hexagonal terbium(III) oxide by HSE06 (remark: 4f levels left out) => theoretical Eg (direct) 5.96 eV; vs expt.: Tb2O3 (Ia-3): band gap = 3.8 eV (optical edge)
LiCuBr2 (I-42d) by HSE06 => theoretical Eg (direct) 3.49 eV, theoretical band-gap energy (incl. SOC) 3.47 eV
C₁₄H₁₆N₂O (No. 2) by HSE06 => theoretical Eg (direct) 3.25 eV, theoretical band-gap energy (incl. SOC) 3.25 eV
CsPuHCl₆ (No. 1) by HSE06 => theoretical Eg (direct) 2.74 eV
K₂NaTlBr₄ (No. 10) by HSE06 => theoretical Eg (direct) 4.53 eV, theoretical band-gap energy (incl. SOC) 4.19 eV, theoretical lowest direct bandgap including spin-orbit interaction 4.31 eV
CuV₂(PO₄)₃ (No. 5) by HSE06 => theoretical Eg (direct) 0.55 eV
K₂NaPuF₆ (No. 14) by HSE06 => theoretical Eg (direct) 3.93 eV
Na₂LiCe₃S₆ (No. 12) by HSE06 => theoretical Eg (direct) 2.86 eV
Ba₂MnScS₅ (No. 36) by HSE06 => theoretical Eg (direct) 1.07 eV
Rb₃AgS₂ (No. 167) by HSE06 => theoretical Eg (direct) 3.18 eV, theoretical band-gap energy (incl. SOC) 3.15 eV
Na2YAcSe4 (P2/m) by HSE06 => theoretical Eg (direct) 2.90 eV, theoretical band-gap energy (incl. SOC) 2.71 eV, theoretical lowest direct bandgap including spin-orbit interaction 2.74 eV
TlCu₂PdCl₈ (No. 2) by HSE06 => theoretical Eg (direct) 0.90 eV, theoretical band-gap energy (incl. SOC) 0.88 eV